Task: estimate the r²SCAN+SOC result for tetragonal Ti₂Ru₃ (#139) (remark: doubtful: it includes the strain energy of another functional's geometry).
Answer: E_form -0.52 eV/atom

Q: What does HSE give for tetragonal Hg₂GePbBi₄ (#82)?
A: The E_form is 0.16 eV/atom.

Task: estimate the GGA-PBEsol result for ZnCd3Te4 (R3m).
Answer: mean atomic volume 32.6 Å³ per atom

Q: What does GGA-PBEsol give for orthorhombic Zn₂Cd₅Te₇ (#44)?
A: The m_e* is 0.06 m₀.

Q: What does r²SCAN give for tetragonal ordered Mg₀.₈Zn₀.₂O (#139) (at 9 GPa)?
A: The mean κ_lat (T = 300 K) is 33.11 W/m-K, the lattice thermal conductivity perpendicular to the c axis at 300 K is 37.45 W/m-K and the κ_l,avg (300 K, no isotope scattering) is 35.46 W/m-K.

Q: What does EAM (force field) give for tetragonal Ti₃Cu₄ (#139) (+0.5% uniaxial strain along [001]) (remark: doubtful: it relaxed to a cell whose proportions differ from the given one's by over 8%)?
A: The mean atomic volume is 14.4 Å³ per atom.
Measurements on unstrained Ti3Cu4 (I4/mmm) find a volume of 13.86 Å³/atom (diffraction).

Q: What does r²SCAN give for SrPdP (I41md)?
A: The E_form is -1.11 eV/atom.

Q: What does GGA-PBEsol give for SiGeO4 (Cc) (+1.6% biaxial strain in the (001) plane) (remark: without LO-TO splitting)?
A: The highest-frequency Γ mode without LO–TO splitting is 1083 cm⁻¹.

Q: What does r²SCAN+D3(BJ) give for triclinic ordered HfSe₂Br₀.₅Cl₁.₅ (#1)?
A: The E_form is -1.48 eV/atom.

Q: What does HSE give for orthorhombic K₃AgO₂ (#72)?
A: The computed band gap is 3.11 eV.

Task: estimate the RPA@PBEsol result for cubic Ni₂CoGa (#216) (remark: doubtful: it includes the strain energy of another functional's geometry).
Answer: E_form -0.18 eV/atom

Q: What does GGA-PBEsol give for orthorhombic ordered In₀.₂₅Al₀.₇₅P₀.₂₅As₀.₇₅ (#25) (-3% uniaxial strain along [010]) (remark: doubtful)?
A: The static dielectric constant ε_0 is 12.4.

Task: estimate the MACE-MPA-0 (machine-learned potential) result for monoclinic GeAlGaO₄ (#9).
Answer: E_form -2.18 eV/atom

Task: estimate the r²SCAN result for rhombohedral BaPdLi₂ (#166) (on the lattice of BaPdAg2) (remark: without LO-TO splitting).
Answer: highest-frequency Γ mode without LO–TO splitting 347 cm⁻¹

Task: estimate the GGA-PBEsol result for tetragonal CsRbTe (#129) (+3% biaxial strain in the (001) plane) (remark: without LO-TO splitting).
Answer: highest-frequency Γ mode without LO–TO splitting 78 cm⁻¹

Q: What does GGA-PBEsol give for ZrRuAl (Cmcm)?
A: The bulk resistivity at room temperature is 26.8 μΩ·cm.